First-principles data

FeGa3 (space group P42/mnm, #136) was studied in BEEF-vdW, where its length of lattice vector a equals 6.311 Å and its lattice constant c equals 6.608 Å. When it is measured, a = 6.263, c = 6.555 Å (tetragonal FeGa3 type, powder, X-ray diffraction).

Within MS2, pyrite FeS2 (space group Pa-3, #205) is found to have a bulk elastic modulus of 141 GPa. In experiments on FeS2 (Pa-3), the bulk modulus is 147 GPa (pyrite, single crystal, 298 K, derived from single-crystal elastic constants).

GdRu2 (space group P63/mmc, #194) was studied in r²SCANh, where its magnetic moment equals 1.99 μB per atom. Measurements on it find a saturation moment per atom of 2.1 μB (MgZn2 type, 0 K).

Within SCAN, Tl3AsS4 fangite is found to have a calculated minimum direct band gap of 1.93 eV. Measurements on it find a band gap of 1.8 eV.

Within DFT (PBEsol), TaNi3 (space group P21/m, #11) is found to have a length of lattice vector a of 4.487 Å, a b of 5.058 Å, a lattice constant c of 8.537 Å and a β angle of 100.84 deg. Measurements on it find a = 4.532, b = 5.125, c = 8.632 Å (quoted cell, on the paper's own axes).

Within DFT (LDA), Li2In2GeS6 (space group Cc, #9) is found to have a length of lattice vector a of 12.000 Å, a b of 6.955 Å, a lattice constant c of 11.978 Å and a β angle of 110.66 deg. Experiment gives it a = 12.165, b = 7.084, c = 12.131 Å (single crystal, 296 K, single-crystal diffraction, on the paper's own axes).

SnP2S6 (space group R3) was studied in HSE06+D3, where its volume equals 21.5 Å³/atom.

CdCl2 (space group R-3m, #166) was studied in optB88-vdW, where its volume equals 25.1 Å³/atom. In experiments on it, the volume is 24.94 Å³/atom (diffraction).

orthorhombic LuFeO3 (space group Pnma) was studied in BLYP, where its calculated minimum direct band gap equals 0.54 eV. When it is measured, the optical gap is 2.06 eV (orthorhombic perovskite, powder, UV-visible absorbance).

Within r²SCAN, corrected for spin-orbit coupling, Pb2V2O5(SeO3)2 (space group P-1, #2) is found to have a ΔEf of -1.65 eV atom⁻¹.

C15 ScAl2 (space group Fd-3m, #227) was studied in optB86b-vdW, where its ΔEf equals -0.50 eV atom⁻¹. Measurements on it find a formation enthalpy of -141.6 kJ/mol (reaction calorimetry).

ZrSeS (space group P3m1) (on the r2SCAN+rVV10 structure) was studied in HLE17, where its calculated minimum direct band gap equals 1.47 eV.

Within DFT (PBEsol), alamosite (PbSiO3) is found to have a volume of 14.9 Å³/atom. Experimentally, it has a volume of 14.79 Å³/atom (diffraction).

SbAs (space group R3m, #160) was studied in SCAN, where its ΔEf equals 0.01 eV atom⁻¹.

Within DFT (r2SCAN), iseite (Mn2Mo3O8) is found to have a calculated band gap Eg of 1.11 eV.

Within r²SCAN with spin-orbit coupling, scheelite-type PbMoO4 (on the r2SCAN structure) is found to have a calculated band gap Eg of 2.86 eV.